Simulation summary

Compound & Symmetry & System & Method & Remark & Result & measured \\
\hline
ScInN$_2$ & P$\bar{4}$m2, no. 115 & biaxially strained by +2% in the (001) plane, cell otherwise fixed & DFT (LDA) & - & calculated minimum direct band gap 1.896 eV & - \\
TiRhCoAl & P4mm, no. 99 & - & DFT-PBE & - & density of states within about 0.2 eV of the Fermi energy 0.653 states/eV per atom; mean magnitude of the group velocity on the Fermi surface 2.660 10⁵ m/s & - \\
ZrO2 & P42/nmc & - & DFT-PBE & - & cell volume per atom 11 Å^3/atom & volume = 11.16 Å³/atom (diffraction) \\
GaAl$_3$As$_4$ & R3m, no. 160 & - & PET-OMAD-S (machine-learned potential) & - & cell volume per atom 23 Å^3/atom & - \\
Li$_2$PdIn & F$\bar{4}$3m, no. 216 & - & PET-OMAD-S (machine-learned potential) & - & cell volume per atom 16 Å^3/atom & - \\
half-Heusler NaZnAs & - & - & PET-OMat-S (machine-learned potential) & - & ΔH$_f$ -0.3 eV atom⁻¹ & - \\
GaAlP$_2$ & P3m1, no. 156 & at 2 GPa & DFT-PBEsol & - & cell length a 3.817 angstrom; unit-cell edge length c 6.288 angstrom; density 3.320 g/cm^3; mean distance to the closest neighbouring atom 2.342 angstrom; smallest first-neighbour distance of gallium 2.342 angstrom; d$_{max}$ from Ga to its first coordination shell 2.346 angstrom & - \\
platinous sulfide & P4$_2$/mmc, no. 131 & at 5 GPa & DFT-PBEsol & without LO-TO splitting & ω$_{max}$(Γ) 498 cm^-1 & - \\
CaCdC2O6 & R-3 & - & PET-OMAD-S (machine-learned potential) & - & VRH shear modulus G 32.74 GPa; E$_{Hill}$ 87.58 GPa; elastic constant C$_{11}$ 168.1 GPa; elastic constant C$_{12}$ 81.02 GPa; elastic constant C$_{13}$ 67.97 GPa; elastic constant C$_{33}$ 90.55 GPa & - \\
cubic ceric oxide & - & - & DFT-r2SCAN & - & m$_h$* (harmonic average over directions) 1.399 mₑ & - \\
Cs2GeCl6 & Fm-3m & - & DFT-PBEsol & - & ΔH$_f$ -1.5 eV atom⁻¹ & formation enthalpy = -1451 kJ/mol (single crystal, 298 K) \\
hexagonal titanium diboride & - & under biaxial strain of -3% in the (0001) plane & RPBE & - & ρ × λ parallel to the c axis 23.94 10⁻¹⁶ Ω m²; strain-induced change in total energy 34.24 meV atom⁻¹; avg. in-plane stress (+ = tension) -21.91 GPa & - \\
tr3-calcium disilicide & - & ε_[1$\bar{1}$00] = +2.4%, uniaxial & DFT-PBE & - & calculated band gap 0.0 eV & unstrained CaSi2 (3-layer polytype, R-3m): band gap = 0 eV (metallic, no gap) \\
delta-tungsten mononitride & - & in the WC lattice & DFT-PBEsol & - & density of states within about 0.2 eV of the Fermi energy 0.493 states/eV per atom; mean magnitude of the group velocity on the Fermi surface 7.137 10⁵ m/s; orientationally averaged unscreened plasma frequency 8.142 eV; in-plane Drude plasma frequency 7.794 eV; intraband plasma frequency ω$_p$ (E ∥ c) 8.796 eV; orientationally averaged ρλ figure of merit 5.485 10⁻¹⁶ Ω m² & - \\
hcp osmium & - & at 6 GPa & DFT-PBE & - & cell volume per atom 14 Å^3/atom & Os (P63/mmc) at ambient pressure: volume = 13.99 Å³/atom (diffraction) \\
ScAlN$_2$ & P4/nmm, no. 129 & under biaxial strain of +0.8% in the (001) plane & DFT-PBE & - & calculated band gap 0.3 eV & - \\
Ta$_2$HfC$_3$ & I4/mmm, no. 139 & - & DFT-PBEsol & - & density 14.11 g/cm^3; mean distance to the closest neighbouring atom 2.225 angstrom; cell length a 3.177 angstrom; unit-cell edge length c 13.45 angstrom; average nearest-neighbor distance at the 6-coordinate Hf site 2.254 angstrom & - \\
BAlP2 & P3m1 & - & HSE06@PBE & - & calculated minimum direct band gap 2.112 eV & - \\
ZnCu & P6$_3$/mmc, no. 194 & - & DFT-PBEsol & - & incompressibility 134 GPa & ZnCu (phase not stated): bulk modulus = 116.2 GPa (293 K, cubic, from single-crystal elastic constants) \\
CaYGeH & P$\bar{6}$m2, no. 187 & - & DFT (LDA) & without LO-TO splitting & ω$_{max}$(Γ) 1283 cm^-1 & - \\
rock-salt ZrC & Fm-3m & - & MACE-MPA-0 (machine-learned potential) & - & cell volume per atom 13 Å^3/atom & volume = 12.98 Å³/atom (298 K, diffraction) \\
zinc-blende ZnSe & - & at 3 GPa & HSE06@PBE & - & calculated minimum direct band gap 2.600 eV & ZnSe (F-43m): band gap = 2.7 eV (p-type) \\
beta-cristobalite silicon(IV) oxide & I$\bar{4}$2d, no. 122 & under biaxial strain of +2.25% in the (001) plane & DFT-PBEsol & - & incompressibility 22 GPa & unstrained SiO2 (amorphous): bulk modulus = 36 GPa \\
Si$_3$GeO$_8$ & Immm, no. 71 & - & RPBE & - & m$_h$* (harmonic average over directions) 1.287 mₑ & - \\
Ti$_2$CN & P4/mmm, no. 123 & - & DFT-PBEsol & - & longitudinal wave velocity of the polycrystalline aggregate 10.38 km s⁻¹; v$_t$ (polycrystal) 6.334 km s⁻¹; θ$_D$^el 981.0 K & - \\
rock-salt scandium monosulphide & - & - & DFT-PBEsol & - & density of states within about 0.2 eV of the Fermi energy 0.504 states/eV per atom; mean magnitude of the group velocity on the Fermi surface 7.555 10⁵ m/s; orientationally averaged unscreened plasma frequency 6.806 eV; orientationally averaged ρλ figure of merit 8.445 10⁻¹⁶ Ω m² & - \\
delafossite silver indium oxide & - & under biaxial strain of +1.5% in the (0001) plane & DFT-PBEsol & - & VRH shear modulus G 31.38 GPa; E$_{Hill}$ 86.33 GPa; elastic constant C$_{11}$ 160.2 GPa; elastic constant C$_{12}$ 65.66 GPa; elastic constant C$_{13}$ 85.16 GPa & - \\
blue gold (AuIn$_2$) & - & - & DFT-r2SCAN & - & λ$_e$-ph 0.407; conduction-electron mean free path at 300 K 15.21 nm & - \\
fcc iridium & Fm$\bar{3}$m, no. 225 & at 10 GPa & GFN1-xTB (tight binding) & - & cell volume per atom 15 Å^3/atom & Ir (Fm-3m) at ambient pressure: volume = 14.15 Å³/atom (diffraction) \\
Ga$_2$AlNP$_2$ & Imm2, no. 44 & - & DFT-PBEsol & - & longitudinal wave velocity of the polycrystalline aggregate 6.806 km s⁻¹; v$_t$ (polycrystal) 3.852 km s⁻¹; θ$_D$^el 500.0 K & - \\
potassium bromoplatinite & P4/mmm, no. 123 & biaxially strained by +2% in the (001) plane, cell otherwise fixed & LAK & - & calculated minimum direct band gap 1.715 eV & - \\
Pt$_2$Al$_3$ & P$\bar{3}$m1, no. 164 & at 20 GPa & DFT-r2SCAN & - & ρ × λ parallel to the c axis 26.99 10⁻¹⁶ Ω m² & - \\